- Pb3HgS2Se2 (R3m): r2SCAN+SOC (remark: doubtful) electron effective mass m* 0.26 m₀
- GaTe (R-3m), -1.5% uniaxial strain along [11-20]: HSE06+D3(BJ) volume per atom 29 Å3/atom [experimental value: unstrained GaTe (C2/m): volume = 29.94 Å³/atom (diffraction)]